Calculated properties

formula & symmetry & case & functional & result & measured \\
\hline
Au2Lu & No. 191 & ε_[0001] = +1.2%, uniaxial & r2SCAN meta-GGA & minimum optical phonon frequency ω_min at the Γ point (imaginary modes negative) 48.65 cm^-1 & - \\
omega-phase titanium & - & ε_[0001] = -0.5%, uniaxial & HSE12s & mean atomic volume 16.9 Å3/atom & unstrained Ti (P63/mmc): volume = 17.66 Å³/atom (diffraction) \\
CoHf4Zr & No. 123 & ε_[001] = -2.4%, uniaxial & DFT-LDA & electronic DOS in a window of about ±0.2 eV centered on the Fermi energy 1.082 states/eV per atom & - \\
alpha-plumbic oxide & - & ε_[001] = -1.6%, uniaxial & HSE06 hybrid DFT & calculated band gap E_g 0.29 eV & unstrained PbO2 (β, P42/mnm): optical gap = 1.7 eV \\
NbHf2Se2Te4 & No. 156 & - & r2SCAN+D3(BJ) & lattice parameter along the a axis 3.786 Å; unit-cell edge length c 19.84 Å; density ρ 7.537 g cm⁻³; average nearest-neighbor distance 2.778 Å; minimum distance from Hf to its nearest neighbors 2.673 Å; maximum distance from Hf to its first-shell neighbors 2.847 Å & - \\
W3MoS8 & Imm2 & - & SevenNet-0+D3(BJ) (machine-learned potential) & mean atomic volume 17.3 Å3/atom & - \\
Sn4AuPt2 & No. 166 & - & TPSS & calculated band gap E_g 0.00 eV & - \\
RhCrCoSe4 & No. 8 & - & PET-OMat-S (machine-learned potential) & minimum optical phonon frequency ω_min at the Γ point (imaginary modes negative) 70.30 cm^-1 & - \\